DFT results

SrSnI2 [P-3m1]
functional: GGA-PBEsol
calculated density: 5.080 g/cm³
mean nearest-neighbor separation: 3.356 Å
lattice constant a: 4.133 Å
unit cell dimension c: 10.17 Å
Sn-site bond length averaged over the 6 nearest neighbours: 3.778 Å

SrCd2S3 [Cmmm]
functional: GGA-PBEsol
formation enthalpy: -0.9 eV per atom

ordered Cd0.8Hg0.2S0.2Se0.8 [R3m], at 6 GPa
functional: mBJ
computed E_g (direct): 1.397 eV

ordered Al0.5Ga0.5N [P3m1]
functional: rev-vdW-DF2
calculated density: 4.908 g/cm³
mean nearest-neighbor separation: 1.912 Å
lattice constant a: 3.090 Å
unit cell dimension c: 15.31 Å
avg. 1NN shell distance (Ga site): 1.940 Å

InGaTe2 [P-6m2]
functional: vdW-DF-cx
single-crystal elastic constant C33: 41.66 GPa
single-crystal elastic constant C44: 11.99 GPa
Poisson's ratio (Voigt–Reuss–Hill average): 0.265

hexagonal close-packed magnesium
functional: GGA-PBEsol
electronic density of states near the Fermi level (within about 0.2 eV): 0.376 states/eV per atom

Zn2HfSnO6 [R3], +1.6% biaxial strain in the (11-20) plane
functional: GGA-PBE
computed E_g (direct): 2.597 eV

beta-silicon nitride, +2.25% uniaxial strain along [0001]
functional: GGA-PBE
computed E_g (direct): 4.096 eV
experiment: unstrained Si3N4 (γ, spinel, Fd-3m): band gap = 5.05 eV

MnCoNi2B2 [Fmm2]
functional: r²SCAN
electronic density of states near the Fermi level (within about 0.2 eV): 0.591 states/eV per atom
spin polarization P close to the Fermi level: -27.09 %
maximum site-projected spin moment: 2.937 Bohr magnetons

RuFe4B2Si [I4/mcm]
functional: GGA-PBE
maximum site-projected spin moment: 1.850 Bohr magnetons

HfNb2CN2 [C2/c]
functional: PET-OMat-S (machine-learned potential)
average volume per atom: 11 Å³/atom

ordered Hf0.5Zr0.5MoO4 [C222]
functional: GGA-PBEsol
average volume per atom: 13 Å³/atom

SrSc2HfO6 [R32]
functional: MACE-MPA-0 (machine-learned potential)
lowest Γ-point phonon frequency excluding acoustic modes (imaginary reported as negative): -229.0 cm-1

W2Se3Te [P3m1], at 8 GPa
functional: mBJ
computed band gap E_g: 0.6 eV

GaAl2N3 [Pm]
functional: GGA-PBE
lattice constant a: 5.446 Å
b lattice parameter: 3.149 Å
unit cell dimension c: 7.708 Å
calculated density: 4.164 g/cm³
mean nearest-neighbor separation: 1.913 Å
β (conventional cell): 90.11 °

potassium hexabromoselenate [Fm-3m], -1% uniaxial strain along [110]
functional: LDA
ΔE vs. the undeformed cell: 0.299 meV per atom
σ_uniaxial (tensile > 0): -0.302 GPa

ordered Hg0.5Zn0.5Se0.5Te0.5 [R3m], -3% uniaxial strain along [0001]
functional: PW91
ΔE vs. the undeformed cell: 5.532 meV per atom
σ_uniaxial (tensile > 0): -2.070 GPa

thorium dioxide [Pnma]
functional: BLYP
average volume per atom: 15 Å³/atom
experiment: ThO2 (Fm-3m): volume = 14.57 Å³/atom (diffraction)

CoNiC2 [P4/mmm], on the lattice of CoNiB2
functional: AM05
magnetic moment: 0.2 Bohr magnetons per atom

ordered YTa0.5Nb0.5O4 [C2], +2.25% biaxial strain in the (010) plane
functional: GGA-PBE
maximum first-shell Nb–neighbour separation r_max: 1.941 Å
lattice strain Δd/d_0 of the (010) planes: -1.566 %

Co2Au [I4/mmm]
functional: GGA-PBE
lowest Γ-point phonon frequency excluding acoustic modes (imaginary reported as negative): 99.84 cm-1

MoRu [P-6m2]
functional: GGA-PBEsol
remark: without LO-TO splitting
highest Γ-point phonon frequency: 162 cm-1

KSrCO3F [P-6m2], on the lattice of KCaCO3F
functional: B3LYP
computed E_g (direct): 6.451 eV
experiment: unstrained KSrCO3F (P-6m2): optical gap = 6.36 eV (single crystal, UV transmission cut-off wavelength)

cubic titanium dioxide [Fm-3m]
functional: optB88-vdW
average volume per atom: 9 Å³/atom
experiment: TiO2 (P42/mnm): volume = 10.40 Å³/atom (diffraction)

TlBiCl4 [Cmmm]
functional: GGA-PBEsol
electron effective mass: 0.49 m_e

L11 CoPt
functional: r²SCAN
electronic density of states near the Fermi level (within about 0.2 eV): 0.867 states/eV per atom
average Fermi velocity: 4.501 10⁵ m/s
spin polarization P close to the Fermi level: -62.24 %
maximum site-projected spin moment: 2.067 Bohr magnetons
experiment: CoPt (CuAuI type, P4/mmm): ordered moment = 1.6 μB (for Co, atomically ordered)

Si5C3Ge2 [I-4m2], -1.5% biaxial strain in the (001) plane
functional: GFN1-xTB (tight binding)
computed band gap E_g: 0.0 eV

NbRu2Al [Fm-3m]
functional: PET-OMat-S (machine-learned potential)
formation enthalpy: -0.6 eV per atom

CoMoSi4 [Cmmm]
functional: GGA-PBE
average volume per atom: 13 Å³/atom

Ni4GeS8 [F-43m]
functional: GGA-PBE
average volume per atom: 18 Å³/atom

LaAl4 [I4/mmm]
functional: PBE+D3(BJ)
average volume per atom: 21 Å³/atom

Sn3ZrSe8 [P-3m1]
functional: MACE-MPA-0+D3(BJ) (machine-learned potential)
formation enthalpy: -0.6 eV per atom